| compound | symmetry | system | functional | volume [Å³ per atom] | observed |
|---|---|---|---|---|---|
| InSiTe3 | R-3, no. 148 | - | rVV10 | 32.2 | - |
| Ga2GeSe | I-42d, no. 122 | P = 4 GPa | MS2 | 22.5 | - |
| Ti2MoAu | Ama2, no. 40 | - | DFT-PBEsol | 15.8 | - |
| Nb5Mo3 | P4/mmm, no. 123 | +2% (100) biaxial strain | DFT-HSE06 | 17.2 | - |
| Sc3RuAg2 | P4/mmm, no. 123 | uniaxial strain ε = -1% along [001] | LAK | 19.7 | - |
| Ga4Al2N4SbP | Cm | +1.5% biaxial strain in the (100) plane | SOGGA | 14.6 | - |
| Cs2WO2F4 | C2/m, no. 12 | - | DFT-r2SCAN | 19.1 | - |
| SrTa2Pt2 | I4/mmm, no. 139 | - | DFT-PBEsol | 21.6 | - |
| SrPt3Al2 | P6/mmm, no. 191 | - | PET-OMat-S (machine-learned potential) | 18.6 | volume = 18.02 Å³/atom (293 K, diffraction) |
| TiLi2 | P6/mmm, no. 191 | - | DFT-HSE06 | 16.8 | - |
| Y6TeO12 | R-3, no. 148 | - | DFT-HSE06 | 13.5 | - |
| 3R-TaS2 | R3m | -1% uniaxial strain along [0001] | r2SCAN+D3(BJ) | 19.2 | unstrained TaS2 (Fmm2): volume = 35.06 Å³/atom (diffraction) |